trigonal HfSSe [P3m1] was studied in GW (G₀W₀@PBE), where its theoretical lowest direct bandgap equals 2.440 eV.

Within PBE, hexagonal InTaScC [P-6m2] (P-6m2-type order, 33% pairs of dissimilar atoms) is found to have an average DOS within approximately ±0.4 eV of the Fermi level of 0.377 states/eV per atom.

Within PBE, cubic perovskite MgKF3 [Pm-3m] (+1% (110) biaxial strain) is found to have an atomic volume of 13.4 Å³ per atom. As measured, unstrained MgKF3 (Pm-3m) has a volume of 12.67 Å³/atom (diffraction).

Within PBE+D3(BJ), rhombohedral As8Te9 [R-3m] is found to have an average DOS within approximately ±0.4 eV of the Fermi level of 0.185 states/eV per atom.

Within r2SCAN, rhombohedral AlScYLaO6 [R3] (+2.4% (10-10) biaxial strain) is found to have a c lattice constant of 13.66 Å, a mass density of 5.404 g/cc, a ⟨d_NN⟩ of 2.023 Å, a shortest bond length from O to its first coordination sphere of 1.903 Å, a d_max from O to its first coordination shell of 2.314 Å and a lattice strain perpendicular to the (10-10) planes of -1.516 %.

MnP-type PdSi was studied in PET-MAD-S 1.6 (machine-learned potential), where its atomic volume equals 14.7 Å³ per atom. Measurements on PdSi (Pnma) find a volume of 14.51 Å³/atom (diffraction).

tetragonal ordered TlBr0.5I0.5 [P4/mmm] was studied in BLYP, where its harmonic mean of the directional hole effective masses equals 0.489 m0, its isotropic shear modulus μ (Hill approximation) equals 5.96 GPa, its Hill-averaged Young's modulus equals 15.59 GPa, its elastic constant C11 equals 21.33 GPa and its elastic constant C12 equals 13.63 GPa.

Within PBEsol, rocksalt CaSe [Fm-3m] is found to have an effective mass of electrons of 0.39 m0.

Within PBE, a sheet of Ga3As2N (on the lattice of Ga3P2N) is found to have an effective mass of electrons of 0.10 m0.

Ti2CuAl [P4/mmm] was studied in EAM (force field) (remark: doubtful: it relaxed to a cell whose proportions differ from the given one's by over 8%), where its elastic constant C44 equals 58.36 GPa, its ν_VRH equals 0.340, its longitudinal sound velocity v_l (polycrystalline) equals 5.616 km s⁻¹, its transverse wave speed c_T in a polycrystalline solid equals 2.764 km s⁻¹ and its elastic Debye temperature θ_D equals 366.2 K.

tetragonal KO4I [I4_1/a] was studied in PBEsol, where its frequency of the lowest Γ-point optical mode (negative values denote imaginary frequencies) equals 64.33 1/cm.

tetragonal SnMn6GeC2 [P4/mmm] was studied in PBE, where its atomic volume equals 11.4 Å³ per atom.